Simulation summary

At the PET-MAD-S 1.6 (machine-learned potential) level, a Zr$_{6}$N$_{5}$(110) slab (No. 12) (d$_{slab}$ = 4.6 Å) shows a surface energy of 2.46 J/m2.
According to rMS-RPBEl, a Zn$_{2}$Pd$_{3}$O$_{8}$(100) slab (No. 12) (d$_{slab}$ = 9.4 Å) has a calculated band gap of 1.73 eV.
At the PBEsol level, the (100) surface of Au3Ag7 (C2/m) (7.9 Å film) shows a surface energy of 1.22 J/m2.
According to r2SCAN, Sn$_{2}$SiTe$_{2}$SeS (No. 8) has a volume of 35.2 Å³/atom.
According to HSE06, a neutral Te vacancy (next to 4 Sc) in Cu$_{2}$Sc$_{3}$CsTe$_{6}$ (No. 12) (36-atom supercell, referenced to the pure elements) (remark: doubtful: it includes the strain energy of another functional's geometry) has a formation energy of 3.91 eV.
According to r2SCAN, Ni$_{2}$IrGe$_{2}$Si (No. 99) has an elastic constant C33 of 270.9 GPa, an elastic constant C44 of 58.12 GPa, a Poisson's ratio (Hill average) of 0.358, a longitudinal speed of sound in a polycrystal of 4.974 km/s, a transverse speed of sound in a polycrystal of 2.340 km/s and an elastic Debye temperature of 327.9 K.
At the r2SCAN level, a Ti-on-W substitution (site 3 of 5) in ordered WGe$_{0.2}$Si$_{1.8}$ (No. 107) (10% Ti-doped) shows a density of states within about 0.4 eV of the Fermi level of 0.186 states/eV per atom.
According to r2SCAN, the (100) surface of Zr3TiO8 (Cmmm) (10.1 Å film) has an ionization energy of 7.38 eV.
According to r²SCAN+rVV10, Sc$_{3}$La$_{3}$As$_{2}$S (No. 8) has a formation energy of -1.25 eV/atom.
At the HSE06 level, Al$_{4}$Y$_{5}$La (No. 123) shows a density of states within about 0.2 eV of the Fermi level of 0.482 states/eV per atom.
According to LDA, a Si-on-Ge substitution (4-fold site) in CuZrGe$_{2}$ (No. 129) (1 of 16 replaced) (remark: doubtful: it includes the strain energy of another functional's geometry) has a substitution energy of -0.11 eV.
According to PBEsol, Ca2La2Pd2CuAg (Cm) has a longitudinal speed of sound in a polycrystal of 3.618 km/s, a transverse speed of sound in a polycrystal of 1.804 km/s and an elastic Debye temperature of 208.0 K.
According to PBEsol+DMFT, VMgI$_{4}$ (No. 166) has a largest lasting moment of a d shell in the paramagnet of 3.024 μB and a largest instantaneous moment of a d shell of 3.115 μB.
At the r2SCAN level, Li3SbNi2O6 (C2/m) shows a largest spin moment on one atom of 1.660 μB. In experiments on it, the ordered moment is 1.62 μB (for Ni, low-temperature neutron powder diffraction).
At the PBEsol level, a Pt$_{2}$Ca(10$\bar{1}$0) slab (No. 194) (d$_{slab}$ = 4.6 Å) shows a work function of 3.40 eV.
According to PBEsol, neutral antisite Au on the Pd sublattice in AgAu$_{3}$Pd$_{3}$ (No. 176) (28-atom supercell, referenced to the pure elements) has a formation energy of -0.11 eV.